Simulation summary

| formula | symmetry | system | measured | method | calculated direct band gap [eV] |
|---|---|---|---|---|---|
| Tl3SbS3 | R3m | +2.25% strain applied along the [11-20] axis | - | PBE | 1.192 |
| sodium gold sulfide (NaAu3S2) | C2/m | - | - | HSE06@PBE | 1.987 |
| Mg2Zn2SiGeO8 | Imm2 | - | - | HSE06@PBE | 4.475 |
| cubic perovskite CsCaF3 | Pm-3m | -1% biaxial strain in the (001) plane | - | LDA | 7.055 |
| In4AlGaSe3S3 | Cm | +1% isotropic strain within the (001) plane | - | LDA | 1.162 |
| Zn4STe3 | Pmm2 | - | - | PBEsol | 0.906 |
| alpha-Si3N4 | - | - | optical gap 5.6 eV (powder, diffuse reflectance edge) | HSE06 | 6.194 |
| Cd6S5Se | P3m1 | -0.8% isotropic strain within the (10-10) plane | - | optB88-vdW | 0.611 |